Computed values

MoTl3Br7 (No. 8) was studied in r2SCAN+U+rVV10, where its electric field gradient Vzz at Mo equals 1.69 ×10²¹ V/m², its ηQ(Mo) equals 0.06, its magnitude of e²qQ/h at the Mo site equals 0.899 MHz and its highest zero-field quadrupole resonance frequency of the Mo nuclei equals 0.269 MHz.

Al2Ca5Sb (No. 140) was studied in r2SCAN, where its ΔHf equals -0.51 eV/atom.

Ga2Cu3Y (No. 194) was studied in r2SCAN, where its closest Cu–Ga contact distance equals 2.39 angstrom, its shortest Cu–Cu distance equals 2.61 angstrom and its closest Y–Ga contact distance equals 3.03 angstrom.

Zn5Ag4Cu (No. 123) was studied in r2SCAN, where its number of 3d electrons per copper atom in filled states equals 9.8, its occupied Cu 3d band center relative to the Fermi level equals -3.42 eV, its number of 4d electrons per silver atom in filled states equals 9.9, its occupied Ag 4d band center relative to the Fermi level equals -5.42 eV, its number of 3d electrons per zinc atom in filled states equals 10 and its occupied Zn 3d band center relative to the Fermi level equals -7.83 eV.

Within r2SCAN + spin-orbit coupling, SnLi2SiS4 (No. 8) is found to have an Eg (r2SCAN+SOC) of 2.29 eV.

Within r2SCAN+rVV10, Bi2Mg (No. 12) is found to have a mean net atomic charge of Mg from Bader analysis of 1.48 e and a mean net atomic charge of Bi from Bader analysis of -0.74 e.

Within r2SCAN, Ga8CoZr2 (No. 123) is found to have an unscreened Drude plasma energy of 5.02 eV, a minimum unscreened plasma energy over polarizations of 3.39 eV, a lowest plasmon energy of 15.27 eV, a solar absorptance of an opaque sample of 38 %, a T_vis of a 10 nm film of 20 % and a width of the hyperbolic region of 0.00 eV.

Within r2SCAN, Ba(ClO3)2·H2O (No. 15) is found to have a mean net atomic charge of Ba from Bader analysis of 1.74 e, a mean net atomic charge of H from Bader analysis of 0.62 e, a mean net atomic charge of Cl from Bader analysis of 2.19 e and a mean net atomic charge of O from Bader analysis of -1.05 e.

Within r2SCAN, LaNbO4 (lanthanum niobate) (No. 13) is found to have a modulus of elasticity in shear of 56.8 GPa, a modulus of elasticity in tension of 151 GPa, a Poisson's ratio of 0.33, a theoretical density of 5.94 g/cc, a hydrostatic bulk modulus of 140 GPa and a Ranganathan–Ostoja-Starzewski anisotropy index of 0.32. In the lab, LaNbO4 (C2/c) shows a bulk modulus of 111 GPa (high-pressure study to 3.3 GPa). In the lab, LaNbO4 (monoclinic, C2/c) shows a density of 5.906 g/cm³ (powder, X-ray density, XRD unit cell).

AlNiY4 (No. 216) was studied in r2SCAN, where its ΔHf equals -0.32 eV/atom.

LaCuIn2 (I4/mmm) was studied in r2SCAN, where its electric field gradient Vzz at La equals 2.48 ×10²¹ V/m², its ηQ(La) equals 0.00, its magnitude of e²qQ/h at the La site equals 12.3 MHz, its highest zero-field quadrupole resonance frequency of the La nuclei equals 2.64 MHz, its electric field gradient Vzz at Cu equals 0.54 ×10²¹ V/m² and its ηQ(Cu) equals 0.00.

Within r2SCAN+rVV10 shifted to the HSE06 gap, NH4BeCl3 (No. 1) is found to have a RI (long-wavelength limit) of 1.66, an optical dielectric constant of 2.75, a n at 589 nm of 1.68, a birefringence in the long-wavelength limit of 0.017, a 589 nm birefringence of 0.017 and an Abbe's number of 55.

InPdAgO4 (No. 74) was studied in r2SCAN, where its number of 5p electrons per indium atom in filled states equals 0.7, its centroid of the occupied In 5p PDOS (E_VBM = 0) equals -4.15 eV, its number of 2p electrons per oxygen atom in filled states equals 4.9 and its centroid of the occupied O 2p PDOS (E_VBM = 0) equals -3.63 eV.

Within r2SCAN, Sn2Pd3La2 (No. 12) is found to have an ε″ (interband, 3 eV) of 11 and an ε″ (interband, 5 eV) of 7.4.

Within r2SCAN, PtNi2CoN (No. 123) is found to have a saturation magnetisation μ_0M_s of 0.70 T and a Fermi-level spin polarization of -71 %.

InTa4C3 (No. 194) was studied in r2SCAN, where its number of 5d electrons per tantalum atom in filled states equals 3.8, its occupied Ta 5d band center relative to the Fermi level equals -4.34 eV, its number of 5s electrons per indium atom in filled states equals 1.1, its occupied In 5s band center relative to the Fermi level equals -6.57 eV, its number of 5p electrons per indium atom in filled states equals 2.2 and its occupied In 5p band center relative to the Fermi level equals -4.03 eV.